{"compound": "MnFeCo6", "space_group": "P4/mmm", "system": "at 6 GPa", "method": "PBEsol", "a [Å]": 3.417, "c [Å]": 6.840, "crystal density [g cm⁻³]": 9.657, "average nearest-neighbor distance [Å]": 2.403, "shortest Co nearest-neighbour distance [Å]": 2.398, "maximum first-shell bond length around cobalt [Å]": 2.436}
{"compound": "ordered In₀.₄Ga₀.₆As", "space_group": "R3m", "system": "-1% isotropic strain within the (0001) plane", "method": "PET-OMat-S (machine-learned potential)", "energy relative to the unstrained structure [meV atom⁻¹]": 1.968, "mean biaxial stress (tension positive) [GPa]": -1.222}
{"compound": "Pb2SnTiO6", "space_group": "P4/mmm", "method": "PBE", "formation energy per atom [eV per atom]": -1.79}
{"compound": "Co₃Ti₃GeSi₂", "space_group": "P-6", "method": "PBE", "remark": "doubtful: it includes the strain energy of another functional's geometry", "formation energy per atom [eV per atom]": -0.68}
{"compound": "Ruddlesden-Popper SnSr₂O₄", "space_group": "I4/mmm", "method": "PBEsol", "a [Å]": 4.063, "c [Å]": 12.55, "crystal density [g cm⁻³]": 5.734, "average nearest-neighbor distance [Å]": 2.141, "expt.": "a = 4.053, c = 12.6 Å (powder XRD)"}
{"compound": "ordered W₀.₅Mo₀.₅O₃", "space_group": "P4mm", "method": "PET-OMAD-S (machine-learned potential)", "average volume per atom [Å^3/atom]": 13.9}
{"compound": "AlGaInN₃", "space_group": "P3m1", "method": "HSE06", "calculated lowest direct band-gap energy E_dir [eV]": 1.710}
{"compound": "ordered W₀.₅Mo₀.₅O₂", "system": "two-dimensional crystal", "method": "HSE06@PBE", "calculated lowest direct band-gap energy E_dir [eV]": 2.562}
{"compound": "Sc₂Se₃", "space_group": "Pnma", "system": "-1% isotropic strain within the (100) plane", "method": "PET-OMat-S (machine-learned potential)", "energy relative to the unstrained structure [meV atom⁻¹]": 1.645, "mean biaxial stress (tension positive) [GPa]": -1.252}
{"compound": "scheelite-type MoSrO₄", "space_group": "I4₁/a", "method": "MACE-MPA-0 (machine-learned potential)", "average volume per atom [Å^3/atom]": 15.4, "expt.": "volume = 14.64 Å³/atom (298 K, diffraction)"}
{"compound": "ordered Hf₀.₅Zr₀.₅", "space_group": "P-6m2", "system": "-4.5% isotropic strain within the (0001) plane", "method": "LDA", "mean density of states in a window of roughly ±0.2 eV centred on EF [states/eV per atom]": 1.072, "average Fermi velocity [10⁵ m/s]": 3.093}
{"compound": "Ti3Co3SiGe2", "space_group": "P-6", "method": "r2SCAN+rVV10", "mean density of states in a window of roughly ±0.4 eV centred on EF [states/eV per atom]": 0.615, "spin polarisation in the vicinity of the Fermi level [%]": 3.35, "maximum site-projected spin moment [μB]": 0.694}
{"compound": "WSSe", "space_group": "P-6m2", "system": "P-6m2 ordering, 5% unlike pairs", "method": "r2SCAN+rVV10", "remark": "doubtful: it includes the strain energy of another functional's geometry", "energy relative to the P-6m2 ordering with 30% unlike pairs [meV atom⁻¹]": -1.005}
{"compound": "Mn₄ZnCdO₈", "space_group": "F222", "system": "+3% isotropic strain within the (001) plane", "method": "PBEsol", "net spin moment [μB/atom]": 0.00}
{"compound": "CdAl2Se4", "space_group": "Fd-3m", "method": "LDA", "average volume per atom [Å^3/atom]": 22.3, "expt.": "CdAl2Se4 (I-4): volume = 25.20 Å³/atom (diffraction)"}
{"compound": "Co₉LaP₄", "space_group": "I4/mcm", "method": "PBE", "a [Å]": 7.695, "c [Å]": 11.43}